Simulation summary

calcium bromide [R-3m, rhombohedral], lattice parameters set to SrBr2 values by r²SCAN+rVV10 -> hole conductivity effective mass (directional harmonic mean) 1.199 m_0
BaP2O4H4 [Ccce, orthorhombic] by r²SCAN+D3(BJ) -> atomic volume 13 Å3/atom; vs expt.: volume = 13.64 Å³/atom (296 K, diffraction)
SrPbHf2O6 [P4/mmm] by SevenNet-0 (machine-learned potential) -> softest optical mode frequency at q = 0 (negative if unstable) -96.40 cm-1
La2TiZnAs2O2 [P-4m2, tetragonal], lattice parameters set to La2TiZnSb2O2 values by PBEsol+U -> density of states within about 0.2 eV of the Fermi energy 0.559 states/eV per atom
ditantalum boride [I4/mcm, tetragonal], uniaxial strain ε = -1.5% along [100] by r²SCAN -> calculated E_g 0.0 eV; vs expt.: unstrained Ta2B (C16 (Al2Cu type), I4/mcm): band gap = 0 eV (a metal, no gap)
VAlO3 [P63/mmc], spins up-down-up-down by HSE06 -> maximum local spin moment 1.872 μB, E − E(FM start) 0.028 meV per V atom
wolframite-type manganese molybdate [P2/c, monoclinic] by SCAN -> maximum local spin moment 4.395 μB
KSiN5O2 [P21/c] by r²SCAN -> calculated E_g 1.6 eV
PtCuGaAl [F-43m, cubic] by r²SCAN -> atomic volume 14 Å3/atom
Hg2Zn3Se2STe2 [P1, triclinic], P1-ordered, unlike-pair fraction 59% by SevenNet-l3i5 (machine-learned potential) -> heat of formation -0.4 eV per atom
CdPbHg4Se2Te4 [C2, monoclinic] by BEEF-vdW -> calculated E_g 1.2 eV
Sn2BiAsSe5 [Cmc2_1, orthorhombic] by r²SCAN-L -> atomic volume 30 Å3/atom
RbAgC2 [P4_2/mmc, tetragonal] by HSE06 -> calculated E_g 3.8 eV
Rh3Pd [Imm2, orthorhombic] by PBEsol -> atomic volume 14 Å3/atom
ordered In0.5Al0.5N [P-3m1, trigonal] by r²SCAN -> electron effective mass m* 0.21 m_0
Fe3Ni7 [C2/m, monoclinic] by HSE06 (remark: doubtful: it includes the strain energy of another functional's geometry) -> heat of formation -0.2 eV per atom
In2FeCo9N3 [P-3m1] by r²SCAN -> heat of formation 0.0 eV per atom
CoNiSi2 [P21] by WC -> calculated E_g 0.0 eV
Ti2FeIr2PdZnGa [I212121], +2.4% uniaxial strain along [100] by PBEsol -> magnetization M 0.0 μB per atom
Mo3Al4 [I4/mmm, tetragonal] by PET-OMat-S (machine-learned potential) (remark: without LO-TO splitting) -> highest optical phonon frequency at Γ 340 cm-1
tetragonal scheelite bismuth vanadate, uniaxial strain ε = -1% along [001] by PET-OMAD-S (machine-learned potential) -> atomic volume 13 Å3/atom; vs expt.: unstrained BiVO4 (Pbcn): volume = 13.44 Å³/atom (diffraction)
Mn2Co3Si [Cmmm, orthorhombic], under biaxial strain of +3% in the (001) plane by PBEsol+DMFT -> largest persistent d-electron local moment in the paramagnet 3.464 μB, highest instantaneous on-site magnetic moment of the d electrons 3.641 μB
ε-dititanium nitride [P4_2/mnm, tetragonal] by LDA -> density of states within about 0.2 eV of the Fermi energy 0.470 states/eV per atom
α-bismuth ferrite, under biaxial strain of -1% in the (11-20) plane by HISS -> calculated minimum direct band gap 4.192 eV, maximum local spin moment 4.141 μB; vs expt.: BiFeO3 (R3c): ordered moment = 3.9 μB (for Fe, give or take 0.2, including the spin that spreads onto neighbouring oxygen, at 5 K, by inelastic neutron scattering, on a single crystal)
PbHg3SeTe3 [Pmm2, orthorhombic] by PBEsol -> atomic volume 36 Å3/atom
Fe2NiPd [P4/mmm] by r²SCAN -> atomic volume 12 Å3/atom
C7H3F2As [P2_1/m, monoclinic] by r²SCAN+D3(BJ) -> electron effective mass m* 2.81 m_0
VAu2Ag6 [C2/m, monoclinic] by PBEsol (remark: not the ground state) -> heat of formation 0.1 eV per atom
SnWO5 [C2, monoclinic], uniaxial strain ε = +3% along [010] by PBEsol -> hole conductivity effective mass (directional harmonic mean) 3.016 m_0, E_strain 4.143 meV per atom, tension-positive uniaxial stress 3.988 GPa
Mg2ZnO3 [I4/mmm, tetragonal], under biaxial strain of +0.5% in the (100) plane by mBJ -> electron effective mass m* 0.39 m_0
hafnium oxide [P3_121, trigonal] by GLLB-SC (remark: doubtful) -> hole conductivity effective mass (directional harmonic mean) 2.636 m_0
Mn4Co8Pb3Si [R-3m, rhombohedral] by PET-OMat-S (machine-learned potential) (remark: without LO-TO splitting) -> highest optical phonon frequency at Γ 358 cm-1